Calculated properties

formula & symmetry & system & measured & method & volume [Å³ per atom] \\
\hline
Y2IrPtP2 & P-6m2 & no spin & - & DFT (r2SCAN) & 18.9 \\
Pb3Ti2Br4 & P-3m1 & - & - & optB86b-vdW & 25.7 \\
hexagonal CaGaSi & P-6m2 & - & - & DFT (r2SCAN) & 21.4 \\
hexagonal Na2LiAs & P63/mmc & - & - & DFT (r2SCAN) & 21.5 \\
trigonal Cs3LiAg2Te3 & P3m1 & - & - & r2SCAN+rVV10 & 36.8 \\
hexagonal ScSnH & P-6m2 & - & - & DFT (r2SCAN) & 16.3 \\
tetragonal SrLaOs2N4 & P4/mmm & - & - & DFT (r2SCAN) & 14.4 \\
orthorhombic In5As3S3 & Pmm2 & - & - & hybrid DFT (HSE06) & 28.8 \\
cubic Cs2MnI6 & Fm-3m & - & - & r2SCAN+rVV10 & 40.1 \\
monoclinic K4Ti3S14 & C2/c & - & - & r2SCAN+rVV10 & 23.3 \\
LiHf2Re & Fm-3m & - & - & DFT (r2SCAN) & 17.5 \\
Hg2CdP2 & I212121 & - & - & hybrid DFT (HSE06) & 63.8 \\
tetragonal BaAg2Sn2 & I4/mmm & - & volume 26.26 Å³/atom (diffraction) & DFT (r2SCAN) & 27.0 \\
tetragonal SrNi3Cd5 & I4mm & - & - & DFT (r2SCAN) & 19.4 \\
tetragonal BiThN & P4/nmm & - & - & r2SCAN+rVV10 & 24.5 \\
tetragonal CaCdH & P4/nmm & - & - & DFT (r2SCAN) & 19.4 \\
monoclinic B3As2PO12 & C2 & - & - & DFT (r2SCAN) & 10.1 \\
trigonal Rb3V3O6(BO3)2 & P31m & - & - & DFT (r2SCAN) & 13.6 \\
orthorhombic Cu2SiTe3 & Imm2 & - & - & DFT (r2SCAN) & 26.0 \\
tetragonal K3PdF5 & P4/mbm & - & - & r2SCAN+rVV10 & 16.6 \\
trigonal Li4Ag2Te3 & P-3m1 & - & - & DFT-PBEsol & 22.9 \\
Ba2LaN2Cl & Cm & no spin & - & r2SCAN+rVV10 & 23.8 \\
CuBO2 & R-3m & - & - & DFT (r2SCAN) & 7.5 \\
hexagonal KAuTe & P63/mmc & - & volume 30.36 Å³/atom (diffraction) & r2SCAN+rVV10 & 30.3 \\
cubic PdAl & P213 & - & - & DFT (r2SCAN) & 14.4 \\
monoclinic Cs2PbB2O5 & C2 & - & - & DFT (r2SCAN) & 19.9 \\
orthorhombic RbBrCl2 & Pnma & - & - & r2SCAN+rVV10 & 30.1 \\
tetragonal LiMg2Sn & I4/mmm & - & - & DFT (r2SCAN) & 21.0 \\
hexagonal LaNiPb & P-6m2 & - & - & DFT (r2SCAN) & 24.6 \\
Sc4Zr4Pt7Cu & P-43m & - & - & DFT-PBEsol & 17.7 \\
hexagonal WP & P63/mmc & - & WP (Pnma): volume 14.39 Å³/atom (diffraction) & DFT (r2SCAN) & 14.4 \\
Ba2TeI2 & R-3m & - & - & r2SCAN+rVV10 & 47.8 \\